Calculations on Au2CaSiTe4 [I-42m] with mBJ yield an average electron effective mass of 0.12 mₑ.
With r2SCAN, we obtain for FePtNi10 [C2/m] a shortest Pt–X distance (X in the first shell) of 2.511 Å and a d_max from Pt to its first coordination shell of 2.540 Å.
With BLYP, we obtain for Nb2CSb MAX phase [P63/mmc] a density of states N(E) averaged over approximately EF ± 0.2 eV of 0.611 states/eV per atom.
With AM05, we obtain for TaGeSi [F222] a calculated band gap of 0.00 eV. When TaGeSi (phase not stated) is measured, the band gap is 0 eV (metallic, no gap).
Calculations on YAsTe [P4/nmm] with AM05 yield a density of states N(E) averaged over approximately EF ± 0.2 eV of 0.352 states/eV per atom.
Calculations on Ca2BiBr [R-3m] (+1% uniaxial strain along [0001]) with LDA yield an E_strained − E_unstrained of 0.286 meV/atom and a uniaxial stress (+ tensile, − compressive) of 0.306 GPa.
With r²SCAN+SOC, we obtain for BaZnGaSi2 [I-4m2] a mean atomic volume of 21.0 Å³ per atom.
Calculations on In3AlAs2SbP [Cm] with mBEEF yield a ΔEf of -0.33 eV atom⁻¹.
Calculations on ZnAl2ZrN4 [Pm] with MS1 yield a calculated smallest direct gap of 2.755 eV.
With DD-RSH-CAM, we obtain for Ag3PS4 [Pmn21] a calculated band gap of 2.65 eV. As measured, Ag3PS4 (Pmn21) has a band gap of 2.43 eV (powder, diffuse reflectance).
With rev-vdW-DF2, we obtain for Na2SnBr4 [Cmmm] an average electron effective mass of 0.53 mₑ.
With r2SCAN, we obtain for CaS2 [Immm] an average electron effective mass of 0.34 mₑ.
With MS-PBEl, we obtain for V4WRu [Cmmm] (-1% biaxial strain in the (001) plane) a calculated band gap of 0.00 eV.
With PBEsol, we obtain for NbMoVCrC2 [P4mm] a ΔEf of -0.30 eV atom⁻¹.
With HSE06, we obtain for Ca3Nb2O8 [R-3m] (remark: without LO-TO splitting) a highest Γ-point phonon frequency of 921 1/cm.
With HSE06, we obtain for TiZrMo4 [F-43m] a ΔEf of -0.05 eV atom⁻¹.